orthorhombic YPt$_{2}$In in No. 38
functional: r2SCAN meta-GGA
calculated VBM–CBM gap: 0.00 eV

Cs4Cd3F10 in I4/mmm
functional: HSE06 hybrid DFT
calculated VBM–CBM gap: 5.64 eV

tetragonal Rh$_{2}$VGe in No. 139
functional: r2SCAN meta-GGA
calculated VBM–CBM gap: 0.00 eV

tetragonal Ca$_{2}$Ni$_{4}$ZnAs$_{3}$ in No. 115
functional: r2SCAN meta-GGA
calculated VBM–CBM gap: 0.00 eV

cubic Pb$_{2}$Tb$_{2}$O$_{7}$ in No. 227
functional: r2SCAN meta-GGA
remark: 4f levels left out
calculated VBM–CBM gap: 1.49 eV

tetragonal MgBeSn$_{2}$As$_{4}$ in No. 82
functional: HSE06 hybrid DFT
calculated VBM–CBM gap: 1.27 eV

orthorhombic SrIr$_{2}$Ga$_{3}$ in No. 63
functional: r2SCAN meta-GGA
calculated VBM–CBM gap: 0.00 eV

trigonal K$_{3}$Ag$_{2}$PdBr$_{9}$ in No. 164
functional: HSE06 hybrid DFT
calculated VBM–CBM gap: 0.00 eV

pyroxene SrMnGe$_{2}$O$_{6}$
functional: HSE06 hybrid DFT
calculated VBM–CBM gap: 2.95 eV
expt.: band gap = 3.39 eV (powder, diffuse reflectance)

triclinic RhGeF$_{6}$ in No. 2
functional: HSE06 hybrid DFT
calculated VBM–CBM gap: 3.26 eV

KNa3Zr2Se6 in C2/m
functional: HSE06 hybrid DFT
calculated VBM–CBM gap: 2.30 eV

tetragonal TlGdCu$_{2}$F$_{8}$ in No. 97
functional: HSE06 hybrid DFT
calculated VBM–CBM gap: 3.80 eV

orthorhombic La$_{5}$Au$_{2}$N$_{2}$ in No. 46
functional: r2SCAN+rVV10
calculated VBM–CBM gap: 0.00 eV

triclinic Mg$_{2}$Cr$_{2}$O$_{7}$ in No. 2
functional: HSE06 hybrid DFT
calculated VBM–CBM gap: 1.65 eV

monoclinic Rb$_{3}$Ac$_{2}$PaS$_{6}$ in No. 12
functional: HSE06 hybrid DFT
calculated VBM–CBM gap: 0.00 eV

rhombohedral Fe$_{13}$O$_{14}$ in No. 148
functional: HSE06 hybrid DFT
calculated VBM–CBM gap: 0.86 eV

BiMn2PaO8 in I-4m2
functional: HSE06 hybrid DFT
calculated VBM–CBM gap: 1.99 eV

monoclinic Bi$_{3}$AsSe$_{2}$ in No. 15
functional: HSE06 hybrid DFT
calculated VBM–CBM gap: 0.00 eV

Sc3AsSe2 in C2/m
functional: HSE06 hybrid DFT
calculated VBM–CBM gap: 0.00 eV

cubic AcUN$_{3}$ in No. 221
functional: HSE06 hybrid DFT
calculated VBM–CBM gap: 2.11 eV

trigonal ordered Rb$_{1.5}$Na$_{0.5}$WO$_{4}$ in No. 164
functional: GW (G₀W₀@r2SCAN)
calculated VBM–CBM gap: 7.65 eV

tetragonal YMg$_{3}$Cu in No. 107
functional: r2SCAN meta-GGA
calculated VBM–CBM gap: 0.00 eV

orthorhombic CoSn$_{2}$F$_{11}$ in No. 72
functional: HSE06 hybrid DFT
calculated VBM–CBM gap: 3.22 eV

trigonal Ac$_{3}$Mg$_{2}$VO$_{9}$ in No. 164
functional: HSE06 hybrid DFT
calculated VBM–CBM gap: 2.52 eV